{"formula": "ordered HgSe0.2Te0.8", "sg": "Cm", "case": "+0.5% biaxial strain in the (001) plane", "xc": "PBEsol", "strain energy [meV atom⁻¹]": 0.252, "average in-plane normal stress (+ tensile, − compressive) [GPa]": 0.245}
{"formula": "Sn3P4", "sg": "I-43d", "case": "at 20 GPa", "xc": "PET-OMAD-S (machine-learned potential)", "volume per atom [Å³ per atom]": 16.6}
{"formula": "cubic perovskite PTO", "case": "at 8 GPa", "measured": "PbTiO3 (P4mm) at ambient pressure: volume 12.62 Å³/atom (298 K, diffraction)", "xc": "CHGNet 0.3.0 (machine-learned potential)", "volume per atom [Å³ per atom]": 12.0}
{"formula": "body-centered cubic vanadium", "measured": "volume 13.78 Å³/atom (diffraction)", "xc": "PBEsol", "volume per atom [Å³ per atom]": 12.9}
{"formula": "MgAgCu", "sg": "Imma", "case": "-1% uniaxial strain along [010]", "xc": "EAM (force field)", "volume per atom [Å³ per atom]": 17.4}
{"formula": "ordered SnS0.5Se1.5", "case": "2D sheet", "xc": "PBE", "ionization potential [eV]": 6.05}
{"formula": "Mn2PCl", "sg": "Cm", "case": "+1.2% biaxial strain in the (001) plane", "xc": "PBEsol", "first-shell P bond distance (max.) [angstrom]": 2.313, "strain perpendicular to the (001) plane [%]": -0.150}
{"formula": "B2 NiMn", "measured": "volume 13.23 Å³/atom (diffraction)", "xc": "LDA", "volume per atom [Å³ per atom]": 11.3}
{"formula": "Sn5Si9", "sg": "R3m", "xc": "PBE", "formation energy [eV per atom]": 0.18}
{"formula": "WMoS3Se", "case": "2D sheet, -1.6% uniaxial strain in its plane, at right angles to a shortest lattice vector", "xc": "LDA", "remark": "doubtful", "electron affinity χ [eV]": 4.40}
{"formula": "AuCuSn2", "sg": "Imm2", "xc": "PBEsol", "first-shell Cu bond distance (max.) [angstrom]": 2.836}
{"formula": "K2Pb2PSb", "sg": "P3m1", "xc": "GW (G0W0@PBE)", "remark": "doubtful: the step to a band edge, which was taken from another method's bands, may not hold here", "theoretical band gap [eV]": 0.34}